Calculated properties

P-doped ZnTe (10^17.75 cm⁻³) grown at 1000 °C with an anion share of 0.2 | VASP (PBEsol with hybrid band edges) | log₁₀ of the hole density in cm⁻³: 17.66 | decimal logarithm of the compensation charge density in cm⁻³: 15.45 | μ − μ_sat: -0.831 eV
MoAlB MAB phase (space group Cmcm, orthorhombic) | DFT-PBE | mass density: 6.32 g cm⁻³ | E_coh: 5.78 eV per atom | N(E_F): 0.23 per eV per atom; vs experimental value: density = 6.373 g/cm³
Rb₃MgH₅ (space group P4/mmm, tetragonal) | DFT (r2SCAN) | mass density: 2.71 g cm⁻³ | formation energy with respect to competing phases: 1 meV per atom | E_coh: 2.05 eV per atom
TlCdGaS4 (space group I-4) | r²SCAN+rVV10 | magnetic moment per atom: 0.00 Bohr magnetons per atom
H2P–Si–Si(O)–Br dimers at +2% strain | r²SCAN ΔSCF with a full core hole | Si 2p core-level shift of the right atom: 1.29 eV
Th2(CN2)N2 (space group P-3m1) | DFT (r2SCAN) | magnetic moment per atom: 0.00 Bohr magnetons per atom
ordered NaTa₀.₅Nb₀.₅O₃ (space group R3, rhombohedral) | DFT (r2SCAN) | formation enthalpy: -2.83 eV per atom
SrCu₂GeS₄ (space group I222, orthorhombic) | DFT (r2SCAN) | formation enthalpy: -0.89 eV per atom
aluminum-doped 4H-SiC with a doping concentration of 10^20.4 cm⁻³, grown at 2100 °C and anion share 0.8 | HSE06 defect energies in mass action (remark: in holes, at the solubility limit) | log10 of the doping limit per cubic centimeter: 19.15
CeIr₃ (1 1 1) (space group Pm3̄m, cubic) | DFT-PBE | E_vac − E_F: 3.82 eV
ScTcSi (space group Pnma) | DFT (r2SCAN) | mean atomic volume: 16.0 Å^3/atom
Mg3CuZn2As4 (space group Pm) | DFT (r2SCAN) | magnetic moment per atom: 0.00 Bohr magnetons per atom
GaP, doped with 10^17 cm⁻³ C, grown at 950 °C with anion share 0 | HSE (33% exact exchange) defect and phase energies in mass action | log10 of the solubility limit in cm⁻³: 15.47 | μ − μ_sat: 0.495 eV
NC–Si–O–Si(O)–Br dimers at +1.5% strain | DFT-PBE | strain and crowding energy E_strain+crowding: 0.92 eV per dimer
Mg(BF₄)₂ (space group R3̄, rhombohedral) | a hybrid's calculation of manganese's light (HSE06 ΔSCF on r²SCAN+U's structure, scaled to measurement) | Mn²⁺ emission energy: 2.32 eV
Si doped with 4×10¹⁴ cm⁻³ Ga under +0.4% strain | VASP (r²SCAN) | BE: 42.0 meV | RMS radius: 2.57 nm